First-principles data

Within SevenNet-0 (machine-learned potential), InGa2BN4 [Cm] is found to have a heat of formation of -0.24 eV per atom.
Within rSCAN, rocksalt TiN [Fm-3m] is found to have a heat of formation of -2.00 eV per atom. Measurements on it find a formation enthalpy of -336.6 kJ/mol (NaCl type).
ZrNbSiGe [Pmm2] was studied in r²SCAN, where its heat of formation equals -0.41 eV per atom.
Ge2C [Fd-3m] was studied in PBEsol (remark: doubtful: it includes the strain energy of another functional's geometry), where its heat of formation equals 0.83 eV per atom.
ZnAl [R-3m] was studied in PBEsol, where its heat of formation equals 0.02 eV per atom.
Within PET-MAD-S 1.6 (machine-learned potential), B2 ScAg is found to have a heat of formation of -0.27 eV per atom. In experiments on it, the formation enthalpy is -52.5 kJ/mol.
Within MACE-MPA-0+D3(BJ) (machine-learned potential), Zn2GeHfO6 [R3] is found to have a heat of formation of -2.25 eV per atom.
Within PBE, LuScTa2O8 [P2] is found to have a heat of formation of -3.26 eV per atom.
Within r²SCAN, PdSn4 [Ccce] (remark: doubtful: it includes the strain energy of another functional's geometry) is found to have a heat of formation of -0.16 eV per atom. Measurements on it find a formation enthalpy of -135 kJ/mol, or -0.2798 eV/atom.
Ta5Nb5N12 [P321] was studied in r²SCAN+rVV10 (remark: doubtful: it includes the strain energy of another functional's geometry), where its heat of formation equals -1.37 eV per atom.
P2O5 [Fdd2] was studied in MACE-MPA-0 (machine-learned potential), where its heat of formation equals -2.14 eV per atom. When it is measured, the formation enthalpy is -3096 kJ/mol for P4O10 (orthorhombic, 298 K).
Hf3WTi2N6 [C2/m] was studied in optB88-vdW, where its heat of formation equals -1.77 eV per atom.